Simulation summary

When Au1 Li1 Te1 (Fddd) is calculated with PBEsol+D3 (remark: doubtful: it includes the strain energy of another functional's geometry), the ΔHf is -0.38 eV atom⁻¹. When CdI2-type hafnium disulfide ((0001) in-plane biaxial strain of -1.5%) is calculated with HSE06 hybrid DFT, the calculated lowest direct bandgap is 2.715 eV. When Ge1 O8 Zr3 (Immm) is calculated with PBE0@PBE, the calculated lowest direct bandgap is 4.612 eV. We ran revPBE on L12 PtCu3 (pressure: 2.5 GPa) (remark: doubtful) and found that its DOS within ~0.2 eV of EF is 0.417 states/eV per atom and its average band velocity magnitude at EF is 5.635 10⁵ m/s. We ran r2SCAN meta-GGA on KYS2 (R-3m) (+3% biaxial strain in the (0001) plane) and found that its calculated band gap is 2.91 eV. When KYS2 (R-3m) is measured, the band gap is 4.01 eV (doped, band edge in photoluminescence excitation). When ordered Al0.75Ga0.25H3 (R-3m) is calculated with GGA-PBEsol, the stiffness matrix element C33 is 84.05 GPa, the stiffness matrix element C44 is 27.54 GPa, the Poisson's ratio from the Hill-averaged bulk and shear moduli is 0.147, the aggregate compressional wave velocity VP is 7.132 km s⁻¹, the vt (polycrystal) is 4.587 km s⁻¹ and the Debye temperature (elastic) is 661.6 K. When C1 N3 Nb2 Ta2 (P3m1) ((0001) in-plane biaxial strain of +1.5%) is calculated with PET-OMat-S (machine-learned potential), the strain energy is 9.251 meV per atom and the average in-plane normal stress (+ tensile, − compressive) is 8.876 GPa. We ran HSE03 on Lu1 O8 Ta2 Y1 (C2) (at the lattice parameters of ScYTa2O8) and found that its calculated band gap is 5.40 eV.